We ran DFT-PBEsol on NiWO4 [P2/c] (+1.5% uniaxial strain along [001], other dimensions held) (remark: doubtful) and found that its reciprocal of the direction-averaged inverse hole effective mass is 2.341 m₀.

We ran DFT-PBEsol on alpha-quartz-type GaAsO4 [P3121] and found that its lattice parameter a is 5.005 Å, its c is 11.49 Å, its mass density is 4.169 g/cm3 and its mean nearest-neighbour (NN) spacing is 1.729 Å. Measurements on it find a = 4.986, c = 11.375 Å (173 K, diffraction) and a density of 4.2 g/cm³ (hexagonal, calculated from X-ray cell).

We ran MACE-MPA-0 (machine-learned potential) on Pb$_{2}$CGe [#156] and found that its volume is 25 Å^3/atom.

When an isolated sheet of MoReS$_{4}$ (+1.5% biaxial strain in its plane) is calculated with DFT-PBE, the D(E) averaged from about 0.2 eV below to about 0.2 eV above E$_{F}$ is 0.549 states/eV per atom, the strain energy is 3.572 meV/atom and the average in-plane stress σ$_{2D}$ (+ tensile, − compressive) is 1.071 N/m.

We ran DFT-PBEsol on Cu$_{7}$GeSi [#156] and found that its D(E) averaged from about 0.2 eV below to about 0.2 eV above E$_{F}$ is 0.250 states/eV per atom.

We ran DFT-PBEsol on Sr$_{4}$RuIrO$_{8}$ [#12] (-2% biaxial strain in the (010) plane) and found that its D(E) averaged from about 0.4 eV below to about 0.4 eV above E$_{F}$ is 0.431 states/eV per atom, its spin polarisation of the electronic states near the Fermi level is -0.45 %, its strain energy is 8.532 meV/atom and its average in-plane normal stress (+ tensile, − compressive) is -5.280 GPa.

We ran DFT (LDA) on LaCo$_{2}$Ge$_{2}$ [#139] and found that its volume is 16 Å^3/atom.

We ran HSE06@PBE on Ga$_{2}$AlN$_{3}$ [#8] and found that its theoretical lowest direct bandgap is 3.660 eV. Measurements on Ga2AlN3 (alloy, P63mc) find a band gap of 4.09 eV (film, photoluminescence peak).

When HfMn$_{6}$Ge$_{6}$ [#191] is calculated with DFT-PBE, the lattice parameter a is 5.112 Å and the c is 8.125 Å.

We ran DFT-PBE on GaAl2PAs2 [Cm] (-1.5% biaxial strain in the (001) plane) and found that its electron effective mass is 0.35 m₀.

We ran rigid-ion Morse (force field) on Ba$_{2}$SnTiO$_{6}$ [#123] and found that its volume is 13 Å^3/atom.

We ran DFT-PBEsol on ScN [#186] (on the lattice of InN) and found that its ε$_{s}$ is 15. Experiment gives ScN (Fm-3m) a static permittivity of 29.5 (film, spectroscopic ellipsometry).